1. MgGeO3 (C2/m): HSE06 hybrid DFT calculated energy gap 4.8 eV; vs experiment: MgGeO3 (Pbca): optical gap = 5.68 eV (polycrystal, 295 K, diffuse reflectance)
2. SrLi2Al3 intermetallic (P6/mmm): HISS calculated energy gap 0.0 eV
3. strontium aluminum oxide SrAl2O4 (C2), +0.75% (010) biaxial strain: DFT-LDA calculated energy gap 4.0 eV; vs experiment: unstrained SrAl2O4 (P21): band gap = 6.5 eV
4. Ba3B2Ti3O12 (P-62m), -0.8% (0001) biaxial strain: MGGAC calculated energy gap 2.9 eV